- GaIn2BiO6 [R3, no. 146]: DFT-PBE mean electron effective mass 0.58 m_e
- AgCoMg2 [P4/mmm, no. 123]: DFT-PBEsol formation energy 0.02 eV/atom
- HfZr2Se6 [I4/mmm, no. 139], external pressure of 6 GPa: DFT-HSE06 calculated band gap 0.00 eV
- OsTaBi2O8 [I-4, no. 82]: SevenNet-0 (machine-learned potential) formation energy -1.63 eV/atom
- Ge5Si9 [Cm, no. 8]: DFT-PBE calculated band gap 0.54 eV
- NbTaSc2O8 [P2, no. 3]: LAK mean electron effective mass 2.19 m_e
- rhombohedral Bi: DFT (LDA) volume 33.4 Å³/atom; vs experimental value: volume = 35.07 Å³/atom (78 K, diffraction)
- ZrHfN2 [P4/mmm, no. 123], P4/mmm ordering, 22% unlike pairs: DFT-PBEsol volume 11.6 Å³/atom
- TiSiO4 [Pmc21]: DFT-PBE (remark: doubtful) hole mass (harmonic mean over directions) 1.661 m_e
- fcc Rh: DFT-PBE elastic constant C44 179.9 GPa; vs experimental value: C44 = 184 GPa (fcc, 300 K)
- P, nanosheet, uniaxial strain of -0.8% parallel to the shortest primitive vector: PET-OMat-S (machine-learned potential) energy relative to the unstrained cell 0.653 meV/atom, uniaxial stress, positive in tension -0.701 N/m
- LaVAs2Cl2 [Pm]: r²SCAN+rVV10 mean electron effective mass 0.64 m_e
- Mn4PbSeTe4 [R3m, no. 160]: DFT (LDA) volume 30.4 Å³/atom
- LiZr2NiIn [Cmmm]: MACE-MPA-0 (machine-learned potential) (remark: without LO-TO splitting) highest zone-center phonon frequency 414 cm-1
- MoTiH [Cm, no. 8]: DFT-PBE formation energy -0.13 eV/atom
- Al3AsSb2 [I-4m2, no. 119]: DFT-PBEsol volume 27.1 Å³/atom
- LuLaO3 [R-3c, no. 167]: MS2 mean electron effective mass 4.18 m_e
- Zn2HgSTe2 [P3m1, no. 156]: DFT-PBE elastic constant C44 16.65 GPa, Poisson's ratio (Hill average) 0.324, longitudinal speed of sound in a polycrystal 3.325 km/s, transverse speed of sound in a polycrystal 1.697 km/s, elastic Debye temperature 185.1 K
- AlBiTi2O6 [P4/mmm, no. 123]: SCAN (remark: doubtful: it includes the strain energy of another functional's geometry) formation energy -2.26 eV/atom
- Ga2Ni9Nb [P4/mmm, no. 123]: rSCAN (remark: doubtful) density of states within about 0.4 eV of the Fermi level 0.504 states/eV per atom
- Ni2CoFe [Pmm2, no. 25], uniaxially strained by +0.5% along [001]: MACE-MPA-0 (machine-learned potential) volume 11.2 Å³/atom
- MgHg3Te4 [Pm]: DFT-r2SCAN (remark: doubtful) calculated smallest direct gap 0.205 eV
- GaAlSc2O6 [Cm, no. 8]: DFT-PBEsol mean electron effective mass 0.57 m_e
- SnGeC14 [P-42m, no. 111]: GFN1-xTB (tight binding) (remark: without LO-TO splitting) highest zone-center phonon frequency 1298 cm-1